r²SCAN predicts that tetragonal ordered PbSn₀.₅Ge₀.₅ [P4̄m2] (uniaxially strained by -1% along [110]) has an atomic volume of 35 Å³ per atom. GGA-PBEsol gives B1 AlAs an atomic volume of 18 Å³ per atom. As measured, AlAs (F-43m) has a volume of 22.67 Å³/atom (diffraction). GGA-PBE predicts that triclinic Al₂Li₂SiGe₃O₁₂ [P1] has an atomic volume of 11 Å³ per atom. r²SCAN+D3(BJ) gives zinc-blende AlP [F4̄3m] (uniaxially strained by -1.5% along [110]) an atomic volume of 20 Å³ per atom.